Formula  Space group  Method  Result  measured
Ba₃Y₄O₉  R3, no. 146  r2SCAN meta-GGA  mass density 5.555 g/cc; nearest-neighbor distance averaged over all atoms 2.307 angstrom; lattice parameter a 6.095 angstrom; c 25.41 angstrom; Ba–neighbour distance averaged over the 3 closest atoms 2.680 angstrom  a = 6.11, c = 25.187 Å (293 K, X-ray and neutron powder diffraction)
Li₂PdGa  F4̄3m, no. 216  DFT (PBEsol)  mass density 5.812 g/cc; nearest-neighbor distance averaged over all atoms 2.603 angstrom; lattice parameter a 6.011 angstrom; ⟨d⟩ from the Ga site to its 8 NNs 2.603 angstrom  -
Ca2HfZrP4  P2/m  DFT (PBEsol)  mass density 4.843 g/cc; nearest-neighbor distance averaged over all atoms 2.680 angstrom; lattice parameter a 6.570 angstrom; b-axis lattice constant 3.788 angstrom; c 6.883 angstrom; interaxial angle β in the conventional cell 108.5 deg  -
Sr₂Ca₄TeSe₅  C2/m, no. 12  HSE06 hybrid DFT  mass density 4.130 g/cc; nearest-neighbor distance averaged over all atoms 3.022 angstrom; lattice parameter a 22.51 angstrom; b-axis lattice constant 4.330 angstrom; c 7.510 angstrom; interaxial angle β in the conventional cell 109.5 deg  -
MgHg2Zn4O7  R3m  r2SCAN meta-GGA  mass density 7.211 g/cc; nearest-neighbor distance averaged over all atoms 1.987 angstrom; lattice parameter a 3.280 angstrom; c 59.26 angstrom; ⟨d⟩ from the Hg site to its 4 NNs 2.242 angstrom  -
VTiSi  P4/nmm, no. 129  r2SCAN meta-GGA  mass density 4.927 g/cc; nearest-neighbor distance averaged over all atoms 2.470 angstrom; lattice parameter a 3.497 angstrom; c 6.995 angstrom; ⟨d⟩ from the V site to its 5 NNs 2.533 angstrom  -
LaScCu₂  P4/mmm, no. 123  r2SCAN meta-GGA  mass density 6.417 g/cc; nearest-neighbor distance averaged over all atoms 2.870 angstrom; lattice parameter a 3.354 angstrom; c 7.154 angstrom; ⟨d⟩ from the Cu site to its 13 NNs 3.085 angstrom  -
rubidium silicide (RbSi)  P3m1, no. 156  r²SCAN+D3(BJ)  mass density 2.602 g/cc; nearest-neighbor distance averaged over all atoms 2.919 angstrom; lattice parameter a 3.986 angstrom; c 10.54 angstrom; average distance from the Rb site to the atoms in its nearest-neighbour shell 3.499 angstrom  -
CaCdZn2Te4  P-4m2  r2SCAN meta-GGA  mass density 4.881 g/cc; nearest-neighbor distance averaged over all atoms 2.743 angstrom; lattice parameter a 4.505 angstrom; c 13.30 angstrom; ⟨d⟩ from the Ca site to its 4 NNs 3.033 angstrom  -
CsLi₂ScBr₆  R3̄, no. 148  r2SCAN meta-GGA  mass density 3.226 g/cc; nearest-neighbor distance averaged over all atoms 2.767 angstrom; lattice parameter a 6.794 angstrom; c 25.92 angstrom; ⟨d⟩ from the Sc site to its 6 NNs 2.658 angstrom  -
HfWPtS₆  P3m1, no. 156  r²SCAN+rVV10  mass density 6.984 g/cc; nearest-neighbor distance averaged over all atoms 2.447 angstrom; lattice parameter a 3.479 angstrom; c 17.00 angstrom; ⟨d⟩ from the W site to its 6 NNs 2.457 angstrom  -
Y₃NiGa₃Si₂  P6̄2m, no. 189  r2SCAN meta-GGA  mass density 5.833 g/cc; nearest-neighbor distance averaged over all atoms 2.681 angstrom; lattice parameter a 6.851 angstrom; c 4.137 angstrom; ⟨d⟩ from the Ni site to its 9 NNs 2.664 angstrom  -